DFT results

Task: estimate the r²SCAN+rVV10 result for HfW₄Se₁₀ (space group P3̄m1, no. 164).
Answer: volume per atom 21.4 Å3/atom

Task: estimate the r2SCAN meta-GGA result for KNi₂Se₂ (space group I4/mmm, no. 139) (at 8 GPa).
Answer: volume per atom 17.5 Å3/atom
In experiments on KNi2Se2 (I4/mmm) at ambient pressure, the volume is 20.49 Å³/atom (diffraction).

Q: What does DFT (PBEsol) give for Y₂PdAg (space group Amm2, no. 38)?
A: The volume per atom is 22.6 Å3/atom.

Task: estimate the vdW-DF3-opt1 result for Ag2TlBiCl6 (space group R3) (+2% biaxial strain in the (0001) plane).
Answer: volume per atom 27.2 Å3/atom

Task: estimate the HSE06 hybrid DFT result for Ba2Sb (space group I4/mmm).
Answer: volume per atom 43.8 Å3/atom

Task: estimate the HSE06 hybrid DFT result for Ba₂Sn₃O₈ (space group C2/m, no. 12) (+1.5% biaxial strain in the (001) plane).
Answer: volume per atom 16.4 Å3/atom

Task: estimate the DFT-LDA result for InP (space group P4₂/mnm, no. 136).
Answer: volume per atom 26.3 Å3/atom
In the lab, InP (F-43m) shows a volume of 25.03 Å³/atom (diffraction).

Task: estimate the r2SCAN meta-GGA result for CsKSeS (space group P3m1).
Answer: volume per atom 38.2 Å3/atom

Q: What does DFT (PBEsol) give for Ga₃N₂P (space group P31m, no. 157)?
A: The volume per atom is 14.0 Å3/atom.

Q: What does GAM give for Ba₂Zn₄AlGaSn₂ (space group Amm2, no. 38)?
A: The volume per atom is 25.4 Å3/atom.

Task: estimate the MACE-MPA-0 (machine-learned potential) result for SiCN2 (space group Pmn21) (+3% biaxial strain in the (001) plane).
Answer: volume per atom 9.8 Å3/atom

Task: estimate the TPSS result for Al₂NP (space group Pmn2₁, no. 31) (-1.5% biaxial strain in the (001) plane).
Answer: volume per atom 14.4 Å3/atom

Q: What does DFT (PBEsol) give for MgY2ScC (space group P4/mmm)?
A: The volume per atom is 22.3 Å3/atom.

Task: estimate the PET-OMAD-S+D3(BJ) (machine-learned potential) result for HgBe₄S₅ (space group I4̄m2, no. 119) (-1% uniaxial strain along [110]).
Answer: volume per atom 15.5 Å3/atom

Task: estimate the r²SCAN+SOC result for BaPdZn₂ (space group R3̄m, no. 166).
Answer: volume per atom 24.1 Å3/atom

Q: What does r2SCAN meta-GGA give for Ni3Ag (space group C2/m)?
A: The volume per atom is 12.3 Å3/atom.

Q: What does r2SCAN meta-GGA give for Pt₂Al (space group Fm3̄m, no. 225)?
A: The volume per atom is 16.1 Å3/atom.

Q: What does optB88-vdW give for SnTe (space group P3m1, no. 156)?
A: The volume per atom is 36.4 Å3/atom.
In experiments on SnTe (Fm-3m), the volume is 31.45 Å³/atom (diffraction).

Q: What does r2SCAN meta-GGA give for Ti₂GaP (space group R3̄m, no. 166)?
A: The volume per atom is 16.4 Å3/atom.

Task: estimate the DFT-LDA result for Al₃As₂Sb (space group P3m1, no. 156).
Answer: volume per atom 24.3 Å3/atom

Task: estimate the DFT (PBEsol) result for MgSnO₃ (space group Amm2, no. 38).
Answer: volume per atom 16.7 Å3/atom

Q: What does HSE06+D3(BJ) give for YAsSe4 (space group P-1) (at 0.5 GPa)?
A: The volume per atom is 25.2 Å3/atom.

Q: What does HSE06 hybrid DFT give for IrGaS (space group Pmn2₁, no. 31)?
A: The volume per atom is 16.1 Å3/atom.

Q: What does DFT-LDA give for Ga₂TeS (space group P6₃mc, no. 186) (+0.8% biaxial strain in the (0001) plane)?
A: The volume per atom is 25.0 Å3/atom.

Task: estimate the DFT (PBEsol) result for CsKLi2Se2 (space group P4mm).
Answer: volume per atom 26.4 Å3/atom

Q: What does optB86b-vdW give for V₃AlC₂ (space group P6₃/mmc, no. 194)?
A: The volume per atom is 10.9 Å3/atom.

Q: What does r2SCAN meta-GGA give for yavapaiite-type BaHfP₂O₈ (-1.5% uniaxial strain along [001])?
A: The volume per atom is 14.8 Å3/atom.

Task: estimate the DFT (PBEsol) result for Sc2As (space group P4/nmm).
Answer: volume per atom 19.2 Å3/atom

Q: What does DFT (PBEsol) give for AuCuHgSiS₄ (space group I4̄, no. 82)?
A: The volume per atom is 20.0 Å3/atom.

Task: estimate the MACE-MPA-0 (machine-learned potential) result for LiFeF₄ (space group Cmmm, no. 65) (+1.6% uniaxial strain along [100]).
Answer: volume per atom 12.1 Å3/atom

Q: What does DFT (PBEsol) give for Zn₂PbO₄ (space group Cmmm, no. 65)?
A: The volume per atom is 12.6 Å3/atom.

Task: estimate the r2SCAN meta-GGA result for Zn₂ZrO₄ (space group Pbam, no. 55).
Answer: volume per atom 11.8 Å3/atom